Computed values

Crystal & Space group & System & Method & Remark & Volume [Å^3/atom] & lab value \\
\hline
MoGa$_{2}$ & P6$_{3}$/mmc, #194 & - & PW91 & - & 17.1 & - \\
ordered Ga$_{0.5}$Al$_{0.5}$N & Pmc2$_{1}$, #26 & -2% uniaxial strain parallel to [010] & PBE & - & 11.1 & - \\
NbMoS3 & P21/m & - & PET-MAD-S 1.6 (machine-learned potential) & - & 17.4 & - \\
Ti4TaNb2Al9 & Pmmm & +2% biaxial strain in the (010) plane & PET-OMat-S (machine-learned potential) & - & 16.8 & - \\
ordered InP$_{0.5}$Sb$_{0.5}$ & R3m, #160 & pressure: 2 GPa & CHGNet 0.3.0 (machine-learned potential) & doubtful: it relaxed to a cell whose proportions differ from the given one's by over 8% & 29.2 & - \\
BaTi2O5 & C2/m & -3% biaxial strain in the (001) plane & SevenNet-0 (machine-learned potential) & - & 13.0 & unstrained BaTi2O5 (C2/m): volume = 12.68 Å³/atom (diffraction) \\
Cs$_{2}$ZrF$_{4}$Br$_{2}$ & P4/mmm, #123 & - & PBEsol & - & 25.4 & - \\
NbTiSi$_{4}$ & C2/m, #12 & - & PBE & - & 14.8 & - \\
ordered Ba$_{0.5}$Sr$_{0.5}$ZrO$_{3}$ & Cmmm, #65 & - & r²SCAN & - & 14.5 & - \\
TiSi4C5 & R3m & - & MACE-MPA-0 (machine-learned potential) & - & 11.1 & - \\
ordered PbHf$_{0.5}$Ti$_{0.5}$O$_{3}$ & P4/mmm, #123 & - & PBE+U & - & 13.5 & - \\
Sn$_{2}$CSe$_{6}$ & C222, #21 & pressure: 3 GPa & PBEsol & - & 29.8 & - \\
alpha-NaOH & Cmcm, #63 & (001) biaxial strain, ε = +1.5% & PET-OMat-S (machine-learned potential) & - & 11.6 & unstrained NaOH (P21/m): volume = 10.98 Å³/atom (diffraction) \\
Hf$_{2}$TiS$_{6}$ & C2/m, #12 & - & rev-vdW-DF2 & - & 20.9 & - \\
ordered Zr$_{0.375}$Hf$_{0.625}$Si & Pmm2, #25 & pressure: 2 GPa & r²SCAN & - & 17.5 & - \\
HfVO$_{4}$ & Pmn2$_{1}$, #31 & - & CHGNet 0.3.0 (machine-learned potential) & - & 13.0 & - \\